DFT-LDA gives monoclinic Bi3InS6 in P21/m, no. 11 (remark: doubtful: it includes the strain energy of another functional's geometry) a formation energy from the elements of -0.56 eV atom⁻¹. SCAN predicts that Se substituting for S in rock-salt YS in Fm-3m (25% Se) has a D(E) averaged from about 0.4 eV below to about 0.4 eV above EF of 0.435 states/eV per atom. r2SCAN+rVV10 gives Cd substituting for Al (site 1 of 5) in InAl5AsSb5 in P3m1 (1 in 20) (remark: doubtful) a M_tot per cell of 0.372 μB and a largest local magnetic moment (spin contribution) of 0.050 μB. PET-OMAD-S (machine-learned potential) predicts that α-La2O6W(010) surface (slab thickness = 8.8 Å) has a γ_surf of 0.36 J/m2. SevenNet-l3i5 (machine-learned potential) predicts that tetragonal Co4Ge4Sn2Y(001) surface in I-42m, no. 121 (slab thickness = 8.3 Å) has a γ_surf of 0.77 J/m2. BEEF-vdW predicts that neutral V_Cu in hexagonal CaCu6Mg6 in P6/mmm, no. 191 (39-atom supercell, elemental reference states) (remark: doubtful: it includes the strain energy of another functional's geometry) has a formation energy of 0.89 eV. r²SCAN gives LaYCu4O8 in I-4 a formation energy from the elements of -1.91 eV atom⁻¹. r2SCAN+rVV10 predicts that IrAlO4 in Cmmm has a D(E) averaged from about 0.4 eV below to about 0.4 eV above EF of 0.428 states/eV per atom. r²SCAN predicts that cubic IrSc2 in Fd-3m, no. 227 has a lattice constant a of 12.27 Å. HSE predicts that orthorhombic As4Ga3In2P(010) surface in Imm2, no. 44 (slab thickness = 10.2 Å) has a γ_surf of 0.64 J/m2. DFT-LDA gives Pb substituting for Zr in Hf3Zr2CN4 in C2/m (1 in 6) a D(E) averaged from about 0.4 eV below to about 0.4 eV above EF of 0.277 states/eV per atom. SevenNet-0 (machine-learned potential) predicts that monoclinic Hg2S3Te2Zn3 in Cm, no. 8 has a volume of 26.3 Å^3/atom. HSE03 predicts that ThFe2Ge2 in I4/mmm has a calculated bandgap of 0.00 eV. GGA-PBEsol predicts that Pd_Ni in monoclinic ClHNiO in Cm, no. 8 (1 out of 9) has a M_tot per cell of 14 μB and a largest local magnetic moment (spin contribution) of 1.523 μB. GGA-PBEsol predicts that Lu_Ca in orthorhombic CaHf2N4Zn in Cmcm, no. 63 (1 out of 4) has a substitution energy of -0.58 eV. GGA-PBEsol gives tetragonal InSe4Sn3(110) surface in P4/mmm, no. 123 (slab thickness = 11.8 Å) (remark: doubtful: the cells may differ in a second way, such as a distortion that only some of them made, so their differences needn't come from the stated change) a D(E) averaged from about 0.2 eV below to about 0.2 eV above EF of 0.194 states/eV per atom. MACE-MPA-0 (machine-learned potential) predicts that tetragonal CoTi4Zr in P4/mmm, no. 123 has an elastic constant C44 of 46.89 GPa, a Poisson's ratio (Hill) of 0.376, a vL (polycrystal) of 5.576 km/s, an isotropic aggregate VS of 2.489 km/s and a Debye temperature (elastic) of 326.4 K. AK13 predicts that tetragonal ordered Zn0.2Cd0.8Se in I-4, no. 82 has a median photon energy of the optical transitions of 6.029 eV. r²SCAN predicts that Ge_O (6-fold site) in tetragonal O3RuSr in I4/mcm, no. 140 (1 out of 24) has a D(E) averaged from about 0.4 eV below to about 0.4 eV above EF of 0.275 states/eV per atom, a spin polarization around the Fermi energy of -77.44 %, a M_tot per cell of 14.05 μB and a largest local magnetic moment (spin contribution) of 1.282 μB. HSEsol gives monoclinic LaNi4Y2Zn2(010) surface in C2/m, no. 12 (slab thickness = 8.2 Å) a D(E) averaged from about 0.2 eV below to about 0.2 eV above EF of 0.613 states/eV per atom. MACE-MPA-0 (machine-learned potential) gives cubic AuNiSb in F-43m, no. 216 (remark: without LO-TO splitting) a top zone-centre optical mode of 163 cm^-1. HSE predicts that monoclinic Al5As4Ga3P4 in Cm, no. 8 has an effective mass of electrons of 0.25 m₀. HSE predicts that neutral B_i in tetragonal InMgPd14 in P4/mmm, no. 123 (32-atom supercell, elemental reference states) (remark: doubtful: it includes the strain energy of another functional's geometry) has a formation energy of -0.99 eV. GGA-PBEsol gives a neutral Zn vacancy (next to 4 S) in Cd3Zn3S4Se2 in P-4m2 (24-atom cell) (remark: doubtful: the moment doesn't fit the electron count, so bands are partly filled on this k-mesh) a M_tot per cell of 0.720 μB and a largest local magnetic moment (spin contribution) of 0.111 μB. HSE12+SOC gives the (001) surface of CdTe in P42/mnm (11.5 Å film) a calculated Eg^dir of 2.195 eV. As measured, bulk CdTe (F-43m) has a band gap of 1.44 eV. r2SCAN+D3(BJ) gives P_S in monoclinic ordered InSe0.5S0.5 in P2/m, no. 10 (1 out of 8) a ⟨d⟩ from the doped site to its 3 NNs of 2.556 Å and a change in average atomic volume of -2.339 %. GGA-PBEsol gives a (100)-oriented film of P4SY5 (approximately 9 Å thick, {310} in cubic notation) an E_vac − EF of 3.54 eV. HSE predicts that Re_Ni in γ-Ni (1 out of 27) (remark: doubtful: the cells may be in different spin or electronic states, so their differences needn't come from the stated change) has a D(E) averaged from about 0.4 eV below to about 0.4 eV above EF of 0.319 states/eV per atom, a spin polarization around the Fermi energy of -23.58 %, a M_tot per cell of 25.22 μB and a largest local magnetic moment (spin contribution) of 1.271 μB. GGA-PBEsol predicts that monoclinic Br6K2Os(110) surface in C2/m, no. 12 (slab thickness = 17.6 Å) has a total magnetic moment per atom of 0.22 μ_B/atom. HSE gives neutral V_Cu (site 1 of 4) in monoclinic Au5Cu7 in C2/m, no. 12 (periodic cell with 36 atoms) a D(E) averaged from about 0.4 eV below to about 0.4 eV above EF of 0.225 states/eV per atom. r²SCAN predicts that a (10-10) film of Rb2O (about 14 Å thick, with Na for the outermost Rb) has an electron affinity χ of 2.44 eV. HSE gives orthorhombic Ru5V3 in Pbam, no. 55 (remark: doubtful: it includes the strain energy of another functional's geometry) a formation energy from the elements of -0.40 eV atom⁻¹.